First-principles data

tetragonal AcMg₂Si₂ [P4/mmm, tetragonal], spin-orbit: if heavy
functional: the Boltzmann equation for a metal (r2SCAN, scaled by Ziman's formula, with PBEsol's spin-orbit correction)
Ziman resistivity ρ_e-ph at T = 77 K (r²SCAN plus SOC correction, if any): 2.68 μΩ-cm

tetragonal ordered Mg₀.₅Zn₀.₅O [P4̄m2, tetragonal]
functional: HSEsol
ΔE_f: -2.17 eV per atom

hexagonal PdP(213̄0) slab [P6₃/mmc, hexagonal]
functional: r²SCAN
E_vac − E_F: 5.06 eV

α-GeTe [R3m]
functional: HSE
p-type Fermi surface complexity factor calculated with the HSE06 hybrid functional: 8.5
m_h* in the lightest direction (HSE06): 0.18 m₀
m_h* in the heaviest direction (HSE06): 0.25 m₀
smallest HSE06 direct gap between the top two valence bands near the band edge: 1.54 eV
assured HSE06 complexity factor for holes: 8.5
assured hole density-of-states effective mass (HSE06): 0.83 m₀

monoclinic K₂SnSi₃O₉·H₂O [P2₁/c, monoclinic]
functional: HSE
computed smallest direct gap: 6.06 eV

MgV6O15 [Cm]
functional: r²SCAN
ΔE_f: -2.56 eV per atom

tetragonal K₄Zn₇Sn₆Sb₁₀ [P4̄, tetragonal]
functional: HSE
ΔE_f: -0.23 eV per atom

vigezzite (calcium metaniobate)
functional: HSE
computed smallest direct gap: 4.66 eV
computed E_g (with SOC): 4.65 eV

triclinic Tl₂MgNiAl₁₀F₃₆ [P1̄, triclinic]
functional: r²SCAN
remark: without scattering by spins
lattice thermal conductivity along the a axis at 300 K from the Boltzmann transport equation with r2SCAN: 2.26 W/(m·K)
phonon thermal conductivity along b at 300 K from r²SCAN Boltzmann transport calculations: 2.81 W/(m·K)
c-axis lattice thermal conductivity at 300 K from the Boltzmann transport equation with r2SCAN: 3.00 W/(m·K)
direction-averaged phonon thermal conductivity of the isotopically pure crystal at 300 K from the Boltzmann transport equation with r2SCAN: 2.68 W/(m·K)
maximum directional lattice thermal conductivity at 300 K from the Boltzmann transport equation with r2SCAN: 3.02 W/(m·K)

Ta2VO6 [P42/mnm]
functional: HSE
average volume per atom: 11.6 Å³ per atom
lab value: volume = 11.05 Å³/atom (diffraction)

cubic Rh₂Si [Fm3̄m, cubic]
functional: r2SCAN, from the Fermi surface
⟨ħω_p⟩: 7.89 eV

tetragonal BaAgCuAlSe₄ [I4̄, tetragonal], wavelength: 1064, thickness: 10
functional: r2SCAN+rVV10
remark: only rough, in a semimetal
median-to-maximum ratio of the plasma frequencies along the three principal axes: 0.83

tetragonal Zn₂AuGaTe₄ [I4̄2m, tetragonal], temperature: 600, bands: hse06, carriers: holes, doping: 19
functional: AMSET without the carriers' screening of phonons (r2SCAN's bands fitted to HSE06's, with spin-orbit coupling)
AMSET hole drift mobility at T = 600 K: 56 cm² V⁻¹ s⁻¹
hole drift mobility along the second-best axis at T = 600 K from AMSET: 55 cm² V⁻¹ s⁻¹
ratio of POP to total scattering rate for holes in the pristine crystal at T = 600 K: 92 %
intrinsic hole–polar-phonon scattering rate at 600 K: 59.8 per ps
AMSET carrier mobility at a p-type doping level of 10¹⁹ cm⁻³ and T = 600 K: 46 cm² V⁻¹ s⁻¹
p-type conductivity at p = 10¹⁹ cm⁻³ and 600 K (AMSET): 74 S/cm

Y3S4 [I4/mmm]
functional: r2SCAN, from the Fermi surface
⟨ħω_p⟩: 3.73 eV

cubic MgIr₂O₄ [Fd3̄m, cubic]
functional: r²SCAN
density ρ: 9.66 g cm⁻³
formation energy with respect to competing phases: 261 meV/atom
cohesive energy per atom: 5.10 eV per atom

orthorhombic Li₃AuZnAlAs₃(011) slab [C222₁, orthorhombic]
functional: r²SCAN
specific surface energy: 0.55 J/m2

tetragonal TiGeTe [P4/nmm, tetragonal]
functional: r2SCAN+rVV10
spin polarization of the current (negative for minority spin): 0.00 %
root-mean-square band velocity at E_F: 5.31 10⁵ m/s
smallest principal value of the plasma frequency tensor: 1.13 eV
resistivity × mean free path (ρλ): 31.4 10⁻¹⁶ Ω m²
best-axis ρλ product: 22.5 10⁻¹⁶ Ω m²
resistivity × electron MFP, worst axis: 145.4 10⁻¹⁶ Ω m²

Cu3Ti-type Cu₃Sn(121) slab
functional: r²SCAN
E_vac − E_F: 4.61 eV

MgHfAgB3 [P-3m1]
functional: phonons alone in PBEsol, at 300 K
electron mean free path λ (300 K): 24.3 nm

SnCl3 [R-3c]
functional: a learned potential, on a structure that the potential relaxed and DFT didn't
MLIP-relaxed volume (no DFT relaxation): 26.44 Å³ per atom
E_f (MLIP energy and geometry, not DFT-relaxed): -0.978 eV per atom
ML-potential decomposition energy (negative if stable, structure relaxed by the potential and not by DFT): 172 meV/atom

trigonal TiNb₂O₆ [P321, trigonal]
functional: r2SCAN+DMFT at 600 K with no U on the anions, paramagnetic
lowest plasmon energy (DMFT, best-conducting or mean polarization): 1.85 eV

double perovskite barium indium tantalate
functional: r²SCAN
G-modulus: 89 GPa
E-modulus: 226 GPa

orthorhombic ZnSi₂PN₅ [Cmc2₁, orthorhombic]
functional: HSE
computed VBM–CBM gap: 4.08 eV

rhombohedral Li₂Cu₅Be₆ [R3̄m, rhombohedral]
functional: r²SCAN
net spin moment: 0.00 μ_B/atom